DFT results

compound; symmetry; system; theory; remark; atomic volume [Å³/atom]; lab value
HfSnO4; Pmn21; -; DFT-r2SCAN; -; 12.3; -
GdNiO2; P4/mmm; at 12 GPa; DFT-PBEsol; -; 10.8; -
Ag-In-Ga compound AgInGa5; P4/mmm; biaxial ε_∥ = +1.2%, (110) plane; DFT-PBEsol; -; 19.6; -
Zr-Ir-Cu-Al compound ZrIrCuAl; P42/mmc; -; DFT-r2SCAN; -; 15.6; -
barium bismuth selenide Ba6Bi3Se2; I4/mmm; -; MACE-MPA-0 (machine-learned potential); -; 48.3; -
Pb3SnHgTe5; R3m; -; OFR2; -; 31.8; -
C38-type MnAlGe; -; biaxial ε_∥ = -2.25%, (001) plane; SevenNet-l3i5 (machine-learned potential); -; 14.5; unstrained MnAlGe (P4/nmm): volume 15.15 Å³/atom (diffraction)
lanthanum palladium indium silicide La2Pd4In3Si; P-4m2; -; r2SCAN+SOC; -; 21.8; -
Fe-Rh-Al compound FeRh2Al3; P4/mmm; -; DFT-r2SCAN; -; 12.6; -
ZrPdSi; Pnma; +1.5% biaxial strain in the (001) plane; DFT-r2SCAN; -; 16.7; -
Rh-Ru-Al compound Rh2RuAl4; R3m; -; MACE-MPA-0 (machine-learned potential); -; 14.7; -
LaScOSe2; P4/nmm; -; MACE-MPA-0 (machine-learned potential); -; 22.3; -
Ce-Li-In compound CeLi2In; Fm-3m; -; AM05; -; 20.8; -
Zr-Ta compound Zr2Ta5; I4/mmm; -; DFT-r2SCAN; -; 19.5; -
ordered Hf0.5Ti0.5Fe2; P-3m1; -; DFT-r2SCAN; doubtful; 13.9; -
molybdenum aluminum carbide Mo5Al2C3; R-3m; -; PET-OMat-S (machine-learned potential); -; 12.8; -
Hf3Zr2MnGaSb2; Amm2; spin polarisation off; HSE03; -; 20.9; -
MoP2; Cmc21; -; DFT-PBEsol; -; 14.4; -
Ga2Al2PAs3; P3m1; -; DFT-r2SCAN; -; 22.2; -
barium bismuth oxide Ba4BiO6; R-3c; biaxial ε_∥ = +1.2%, (10-10) plane; DFT-r2SCAN; -; 19.3; -
In2Ga2AsSb3; R-3m; -0.75% uniaxial strain along [0001]; DFT-r2SCAN; -; 24.6; -
Nb-Ni-Pt compound Nb2NiPt; P2/m; biaxial ε_∥ = +0.75%, (001) plane; DFT-r2SCAN; -; 15.4; -
C18H14O2Se2; P-1; P = 2 GPa; BEEF-vdW; -; 10.4; -
V2CO; P63/mmc; -; DFT-HSE06; -; 9.0; -
cubic K2TeBr6; -; -1% uniaxial deformation along [001]; DFT-PBEsol; -; 33.2; unstrained K2TeBr6 (Fm-3m): volume 34.47 Å³/atom (diffraction)
perovskite KTaO3; -; biaxial ε_∥ = +0.5%, (110) plane; DFT-PBEsol; -; 12.8; unstrained KTaO3 (Pm-3m): volume 12.69 Å³/atom (298 K, diffraction)
Hf-Zr-In-Bi compound Hf4Zr2InBi2; Amm2; -; HISS; -; 23.0; -
MoAsF6; R-3; -; DFT-PBEsol; -; 14.3; -
Cr3Sn; Pm-3n; -; SOGGA; -; 13.2; -
TiFe6Ge4Si2; P6/mmm; +1.5% uniaxial deformation along [1-100]; DFT-r2SCAN; doubtful: this method may have relaxed the cell to another structure than the given one; 13.2; -
La2GeCl2; R-3m; -; HSE06+D3; -; 31.2; -
WCo5; Cmmm; -; HISS; doubtful: the cell isn't fully relaxed; 12.9; -